WC run on orthorhombic Pb2AsP (Amm2) finished: density of states within about 0.4 eV of the Fermi energy = 0.396 states/eV per atom
rSCAN run on cubic Ir7Sb (Fm-3m) finished: density of states within about 0.2 eV of the Fermi energy = 0.758 states/eV per atom
DFT-r2SCAN run on monoclinic Ba2BiSbO2Te3 (Cm) (remark: doubtful) finished: average electron effective mass = 0.28 m₀
r2SCAN+rVV10 run on orthorhombic FeRhPtAu5 (Pmm2) finished: density of states within about 0.2 eV of the Fermi energy = 0.494 states/eV per atom, spin polarization near E_F = -34.22 %, highest spin moment of any atom = 3.441 μB
DFT (LDA) run on pyrite-type lead(IV) oxide, +1% uniaxial deformation along [111] finished: strain energy = 0.658 meV per atom, longitudinal stress in uniaxial tension (+) or compression (−) = 1.917 GPa
rVV10 run on monoclinic SnPtS4 (P2/m) finished: volume per atom = 21 Å³ per atom
N12 run on CrAs2 (Pnn2), at 7.5 GPa finished: net spin moment = 0.0 μB per atom
SCAN+rVV10 run on C6H8O4 (P1) finished: calculated direct band gap = 3.675 eV
sX-LDA run on Ba3SrCu4O8 (Cm), +1% biaxial strain in the (010) plane finished: calculated bandgap energy = 0.0 eV
DFT-r2SCAN run on hexagonal Co4PdCu (P-6), +1.6% uniaxial deformation along [11-20] finished: net spin moment = 1.3 μB per atom
DFT-PBEsol run on trigonal Ni8AuInSn2 (P3m1) finished: mass per unit volume = 10.63 g/cm^3, average distance from each atom to its closest neighbor = 2.517 Å, unit-cell parameter a = 4.158 Å, c-axis length = 10.63 Å, mean distance between the indium site and the 8 closest atoms = 2.694 Å
LAK run on monoclinic Bi2PS2 (C2/m) (remark: doubtful) finished: average electron effective mass = 0.32 m₀
MACE-MPA-0 (machine-learned potential) run on tetragonal BaCaTa2O6 (P4/mmm) finished: lowest ω_opt(Γ) (< 0 if imaginary) = -112.6 cm⁻¹
DFT (LDA) run on rhombohedral V6NO (R-3) (remark: doubtful: it includes the strain energy of another functional's geometry) finished: formation energy = -1.0 eV atom⁻¹
DFT-r2SCAN run on tetragonal Pb2SnZr3O9 (P4/mmm) finished: volume per atom = 14 Å³ per atom
DFT-PBEsol run on cubic GaAl3As4 (P-43m) finished: hole effective mass (harmonic mean over directions) = 0.195 m₀
rVV10 run on triclinic C20H24N4O10 (P-1), 1.5 GPa (remark: doubtful: the cell isn't fully relaxed) finished: volume per atom = 8 Å³ per atom; vs measured: C20H24N4O10 (P-1) at ambient pressure: volume 9.40 Å³/atom (90 K, diffraction)
SevenNet-0 (machine-learned potential) run on monoclinic Ge7C (Pm) (remark: doubtful: it relaxed to a cell whose proportions differ from the given one's by over 8%) finished: volume per atom = 20 Å³ per atom
rVV10 run on triclinic C2H7N3O2 (P-1) finished: average electron effective mass = 3.36 m₀
GW (G0W0 from PBE) run on trigonal ScYAl2O6 (P-3m1) finished: calculated direct band gap = 6.155 eV
DFT-HSE06 run on tetragonal Cd2Hg2ZnSe5 (I-4m2), +2% uniaxial deformation along [001] finished: volume per atom = 28 Å³ per atom
DFT (LDA) run on Y6AsBi3Sb2 (C2), +3% uniaxial strain along [100] finished: calculated bandgap energy = 0.0 eV
DFT-PBEsol run on cubic La2SbSe (Fd-3m) finished: calculated bandgap energy = 0.0 eV
MS2 run on rhombohedral CsRbSn2O3 (R-3m), +1.2% [1-100]/[0001] shear strain finished: calculated direct band gap = 1.306 eV
DFT-PBEsol run on YSc2In2N5 (R3m), +1% uniaxial strain along [0001] finished: volume per atom = 12 Å³ per atom
DFT-r2SCAN run on tetragonal LuLi4 (I4/m) finished: mass per unit volume = 3.077 g/cm^3, average distance from each atom to its closest neighbor = 2.975 Å, unit-cell parameter a = 8.128 Å, c-axis length = 3.312 Å, mean distance between the lithium site and the 12 closest atoms = 3.141 Å
EAM (force field) run on TiPtNi2Al4 (R3m) finished: volume per atom = 15 Å³ per atom
MS1 run on monoclinic Sc5GaN6 (C2/m), +2% equibiaxial strain in (001) finished: hole effective mass (harmonic mean over directions) = 0.429 m₀
DFT (LDA) run on trigonal Mo2Si (P-31m) finished: density of states within about 0.2 eV of the Fermi energy = 0.465 states/eV per atom
DFT-r2SCAN run on hexagonal TiIrGe (P-6m2) finished: θ_D from the mean sound velocity = 359.4 K; vs measured: TiIrGe (Pnma): Debye temperature 399 K (polycrystal, calorimetric, T^3 term of low-temperature specific heat)
DFT-HSE06 run on fluorite-type SiO2 (Fm-3m) finished: calculated direct band gap = 3.634 eV; vs measured: SiO2 (P42/mnm): optical gap 8.75 eV (single crystal, 290 K, optical absorption threshold)
PET-OMat-S (machine-learned potential) run on MnCo2Ge (Fm-3m), -3% biaxial strain in the (001) plane finished: volume per atom = 12 Å³ per atom